Calculated properties

MACE-MPA-0 (machine-learned potential) run on CaTlTeI (R3m) (remark: doubtful: it includes the strain energy of another functional's geometry) finished: heat of formation = -1.22 eV/atom
HSE06 run on GaIn2AlRb4As4O2 (P1, #1) finished: heat of formation = -0.94 eV/atom
PBEsol run on Sr2LaYO8 (Cm) finished: heat of formation = -2.39 eV/atom
r2SCAN run on SrPb3Cu2O6 (C2) finished: heat of formation = -1.28 eV/atom
PBEsol run on CaLa2Ag2Al7 (R3m) finished: heat of formation = -0.42 eV/atom
r2SCAN run on Al2InTi3 (P4/mmm, #123) finished: heat of formation = -0.39 eV/atom
optPBE-vdW run on AlNb2Ta (P4/mmm, #123) (remark: doubtful: it includes the strain energy of another functional's geometry) finished: heat of formation = -0.16 eV/atom
PBEsol run on elpasolite UNaCs2Cl6 finished: heat of formation = -1.87 eV/atom [expt.: formation enthalpy = -2200 kJ/mol (298.15 K, solution calorimetry)]
GAM run on Re3UO12 (Im-3m, #229) finished: heat of formation = -1.48 eV/atom
r2SCAN run on Ag3Cu3O2 (P1, #1) finished: heat of formation = -0.17 eV/atom
MS-PBEl run on Co2FeGe (Pm-3m) (remark: doubtful: it includes the strain energy of another functional's geometry) finished: heat of formation = -0.24 eV/atom [expt.: Co2FeGe (Fm-3m): formation enthalpy = -46.39 kJ/mol, or -0.1202 eV/atom (powder, 298 K, high-temperature direct synthesis calorimetry)]
MACE-MPA-0 (machine-learned potential) run on NpLi4O5 (I4/m, #87) finished: heat of formation = -2.55 eV/atom
HSE06 run on TaYN2 (P6_3/mmc, #194) (remark: doubtful: it includes the strain energy of another functional's geometry) finished: heat of formation = -1.56 eV/atom
r2SCAN run on SnCuAu4Mg2 (R-3m, #166) finished: heat of formation = -0.31 eV/atom
PBEsol run on AgPS (Pnma, #62) finished: heat of formation = -0.12 eV/atom
r2SCAN run on Ca2MgSe3 (Immm) finished: heat of formation = -2.01 eV/atom
PBEsol run on La3Pd2CuAl3 (P-62m) finished: heat of formation = -0.66 eV/atom
SevenNet-l3i5 (machine-learned potential) run on Sc2SiGeO7 (Imma, #74) finished: heat of formation = -2.79 eV/atom
r2SCAN+rVV10 run on Hf3TiIn (Cmcm) (remark: doubtful: it includes the strain energy of another functional's geometry) finished: heat of formation = -0.10 eV/atom
BEEF-vdW run on FeNb2TaZr2 (C2/m, #12) finished: heat of formation = -0.06 eV/atom
MACE-MPA-0 (machine-learned potential) run on CuPt2SrSi2 (P-3m1, #164) finished: heat of formation = -0.72 eV/atom
PBEsol run on Rb2NiCl5 (I4mm) finished: heat of formation = -1.33 eV/atom
PET-OMAD-S (machine-learned potential) run on Ru5Ti4Si (P4/mmm, #123) finished: heat of formation = -0.77 eV/atom
MACE-MPA-0 (machine-learned potential) run on Sc2CoSi2 (C2/m) finished: heat of formation = -0.84 eV/atom
HSE06 run on YLiPo2 (R-3m, #166) finished: heat of formation = -1.28 eV/atom
rev-vdW-DF2 run on CoZrHfAs (P2_1/m, #11) (remark: doubtful: it includes the strain energy of another functional's geometry) finished: heat of formation = -0.81 eV/atom
PBEsol run on Au2MnMg (Fm-3m, #225) finished: heat of formation = -0.27 eV/atom
LDA run on Mo4C3 (R3m, #160) (remark: doubtful: it includes the strain energy of another functional's geometry) finished: heat of formation = 0.01 eV/atom
SevenNet-0 (machine-learned potential) run on AgRh2Sr6 (P-31m, #162) finished: heat of formation = -0.21 eV/atom
MACE-MPA-0 (machine-learned potential) run on CuCa3N2O (P4/mmm, #123) finished: heat of formation = -1.30 eV/atom
MACE-MPA-0 (machine-learned potential) run on Au4SiGeO6 (P1) (remark: doubtful: it relaxed to a cell whose proportions differ from the given one's by over 8%) finished: heat of formation = -0.99 eV/atom
MACE-MPA-0 (machine-learned potential) run on PtSn2V2Se10 (Cm) (remark: doubtful: it includes the strain energy of another functional's geometry) finished: heat of formation = -0.42 eV/atom